SrY2O4 (Pnma): calculated and measured properties

### Young's modulus
| source | value | notes |
|---|---|---|
| lab | 162 GPa | orthorhombic |
| r2SCAN | 173 GPa | calculated |
| r2SCAN+rVV10 | 176 GPa | calculated |

### Thermal expansion at 300 K
| source | value | notes |
|---|---|---|
| lab | 10.7 10⁻⁶/K | polycrystal, 99% dense, 300 to 1773 K, dilatometry |
| lab | 10.9 10⁻⁶/K | 300 to 1273 K, high-temperature powder XRD |
| lab | 10.8 10⁻⁶/K | 298 to 1273 K |
| r2SCAN, quasi-harmonic to first order | 10.3 10⁻⁶/K | calculated |
| a learned potential, quasi-harmonic to first order, on a structure that the potential relaxed and DFT didn't | 8.9 10⁻⁶/K | calculated |
| r2SCAN | 10.3 10⁻⁶/K | calculated |

### Static dielectric constant
| source | value | notes |
|---|---|---|
| lab | 15.4 | polycrystal, microwave measurement at 11 GHz |
| r2SCAN | 18.7 | calculated |
| HSE06 | 19.3 | calculated |
| PBEsol | 20.2 | calculated |